According to LDA, Co₆TaTi in P4/mmm ([100] axis strained uniaxially by +2.4%) has a cell length c of 6.975 Å, a mass density of 10.96 g/cc, an average distance from each atom to its closest neighbor of 2.458 Å, a shortest Ti–neighbor distance in the first coordination shell of 2.445 Å, a longest Ti bond length in the first coordination shell of 2.516 Å and an average Poisson strain of -0.813 %.

According to GGA-PBEsol, 2H-ScCuO2 in P63/mmc (-1.2% biaxial strain in the (10-10) plane) has a cell length c of 11.15 Å, a mass density of 4.720 g/cc, an average distance from each atom to its closest neighbor of 1.869 Å, a shortest O–neighbor distance in the first coordination shell of 1.796 Å, a longest O bond length in the first coordination shell of 1.796 Å and a (10-10) out-of-plane strain of 1.016 %. Measurements on unstrained ScCuO2 (P63/mmc) find a = 3.216, c = 11.409 Å (11 K, diffraction).

According to GGA-PBE, NbAg₂KS₄ in I-42m (remark: doubtful) has a cell length c of 9.442 Å.

At the GGA-PBE level, CrFeCN in P3m1 (-0.8% biaxial strain in the (0001) plane) (remark: doubtful) shows a cell length c of 4.091 Å, a longest N bond length in the first coordination shell of 2.098 Å and a (0001) out-of-plane strain of 0.769 %.

According to GGA-PBE, ordered In₀.₇₅Ga₀.₂₅N in P3m1 (under biaxial strain of +2.4% in the (10-10) plane) has a cell length c of 11.65 Å, a mass density of 6.310 g/cc, an average distance from each atom to its closest neighbor of 2.112 Å, a shortest N–neighbor distance in the first coordination shell of 1.979 Å, a longest N bond length in the first coordination shell of 2.239 Å and a (10-10) out-of-plane strain of -1.873 %.

At the GGA-PBE level, Ag3BO3 in R-3c (remark: doubtful) shows a cell length c of 14.57 Å. In experiments on Ag3BO3 (R-3c), a = 9.878, c = 13.512 Å (diffraction).

According to GGA-PBE, NiAs-type SnPt in P6₃/mmc ([11-20] axis strained uniaxially by -2%) has a cell length c of 5.516 Å, a mass density of 12.51 g/cc, an average distance from each atom to its closest neighbor of 2.767 Å, a shortest Sn–neighbor distance in the first coordination shell of 2.777 Å, a longest Sn bond length in the first coordination shell of 2.781 Å and an average Poisson strain of 0.874 %. Experimentally, unstrained SnPt (niggliite, P63/mmc) has a = 4.1, c = 5.432 Å. Experimentally, unstrained SnPt (niggliite, nickeline group, P63/mmc) has a density of 13.18 g/cm³.

According to GGA-PBE, CrTiC₂ in R-3m ([11-20] axis strained uniaxially by +3%) (remark: doubtful) has a cell length c of 14.47 Å, a mass density of 5.504 g/cc, an average distance from each atom to its closest neighbor of 2.065 Å, a shortest Cr–neighbor distance in the first coordination shell of 2.045 Å, a longest Cr bond length in the first coordination shell of 2.085 Å and an average Poisson strain of -0.681 %.

At the GGA-PBEsol level, L10 ZnPd ([100] axis strained uniaxially by +1%) shows a cell length c of 3.322 Å, a mass density of 10.35 g/cc, an average distance from each atom to its closest neighbor of 2.628 Å, a shortest Pd–neighbor distance in the first coordination shell of 2.628 Å, a longest Pd bond length in the first coordination shell of 2.895 Å and an average Poisson strain of -0.348 %. Measurements on unstrained ZnPd (P4/mmm) find a = 2.899, c = 3.346 Å (diffraction).

At the GGA-PBE level, AlBi₂ScO₆ in R3 (under biaxial strain of +2% in the (0001) plane) (remark: doubtful) shows a cell length c of 13.98 Å and a (0001) out-of-plane strain of -0.722 %.

According to LDA, BiNaS₂ in I4₁/amd ([100] axis strained uniaxially by +2.4%) has a cell length c of 11.40 Å, a mass density of 5.437 g/cc, an average distance from each atom to its closest neighbor of 2.773 Å, a shortest S–neighbor distance in the first coordination shell of 2.766 Å, a longest S bond length in the first coordination shell of 2.930 Å and an average Poisson strain of -0.338 %.

According to r²SCAN, ordered Sn₀.₁Si₀.₄Ge₀.₅ in I-4 ([100] axis strained uniaxially by +2%) has a cell length c of 5.623 Å, a mass density of 4.331 g/cc, an average distance from each atom to its closest neighbor of 2.430 Å, a shortest Sn–neighbor distance in the first coordination shell of 2.621 Å, a longest Sn bond length in the first coordination shell of 2.629 Å and an average Poisson strain of -0.467 %.

At the GGA-PBEsol level, In₂AuCu₂ in P3m1 (under biaxial strain of -2% in the (10-10) plane) shows a cell length c of 5.175 Å, a mass density of 10.69 g/cc, an average distance from each atom to its closest neighbor of 2.561 Å, a shortest In–neighbor distance in the first coordination shell of 2.539 Å, a longest In bond length in the first coordination shell of 3.030 Å and a (10-10) out-of-plane strain of 2.397 %.

According to GGA-PBE, Pb₃Mg₂Se₅ in I4/mmm ([100] axis strained uniaxially by +1.6%) has a cell length c of 29.38 Å, a mass density of 6.529 g/cc, an average distance from each atom to its closest neighbor of 2.796 Å, a shortest Mg–neighbor distance in the first coordination shell of 2.633 Å, a longest Mg bond length in the first coordination shell of 3.039 Å and an average Poisson strain of -0.450 %.

According to GGA-PBE, ordered Sn₀.₅Si₀.₅C in P-4m2 ([100] axis strained uniaxially by +1.6%) has a cell length c of 4.728 Å, a mass density of 5.328 g/cc, an average distance from each atom to its closest neighbor of 2.002 Å, a shortest Si–neighbor distance in the first coordination shell of 1.943 Å, a longest Si bond length in the first coordination shell of 1.959 Å and an average Poisson strain of -0.303 %.

At the GGA-PBEsol level, InBPAs in P3m1 (under biaxial strain of +0.8% in the (10-10) plane) shows a cell length c of 6.444 Å, a mass density of 4.988 g/cc, an average distance from each atom to its closest neighbor of 2.151 Å, a shortest In–neighbor distance in the first coordination shell of 2.456 Å, a longest In bond length in the first coordination shell of 2.627 Å and a (10-10) out-of-plane strain of -0.553 %.